Calculated properties

When Sc2GaAlO6 in Cm (on the lattice of In2GaAlO6) is calculated with GGA-PBE, the calculated minimum direct band gap is 3.167 eV.
We ran r2SCAN0 on Hf$_{2}$TiS$_{6}$ in C2/m (under biaxial strain of +2% in the (001) plane) and found that its calculated minimum direct band gap is 2.264 eV.
When TiWO$_{5}$ in C2 is calculated with HSE, the calculated minimum direct band gap is 3.473 eV.
When unstrained ZnTe (zincblende, F-43m) is measured, the band gap is 2.28 eV (300 K). We ran GLLB-SC on ZnTe in F-43m (+0.8% uniaxial strain along [001]) and found that its calculated minimum direct band gap is 1.726 eV.
When ZnSe (F-43m) is measured, the band gap is 2.58 eV (298 K). We ran PBE+D3(BJ) on ZnSe in P6$_{2}$22 and found that its calculated minimum direct band gap is 0.766 eV.
Measurements on Mo0.25W0.75S2 (alloy, P63/mmc) find a band gap of 2.27 eV (1 layer, 300 K, scanning tunnelling spectroscopy). When W3MoS8 in Pmm2 (-1.5% biaxial strain in the (010) plane) is calculated with HSE06@PBE, the calculated minimum direct band gap is 1.842 eV.
When ordered Mg$_{0.375}$Zn$_{0.625}$S in Pm (under biaxial strain of +1% in the (100) plane) is calculated with HSE06@PBE, the calculated minimum direct band gap is 3.442 eV.
When Cd3ZnS4 in P-43m is calculated with r2SCAN+D3(BJ), the calculated minimum direct band gap is 1.627 eV.
We ran PW91 on Mg$_{2}$ZnO$_{3}$ in I4/mmm (sheared by +1.5% between the [001] and [110] axes) and found that its calculated minimum direct band gap is 3.401 eV.
We ran GGA-PBEsol on Li8ZrO6 in R-3 and found that its calculated minimum direct band gap is 5.190 eV.
We ran PBE+D3(BJ) on ZrPtS$_{4}$ in P2/m (under biaxial strain of +0.8% in the (100) plane) and found that its calculated minimum direct band gap is 0.851 eV.
We ran HSE06@PBE on Al$_{3}$B$_{5}$N$_{8}$ in Cm (-1% strain applied along the [100] axis) and found that its calculated minimum direct band gap is 4.612 eV.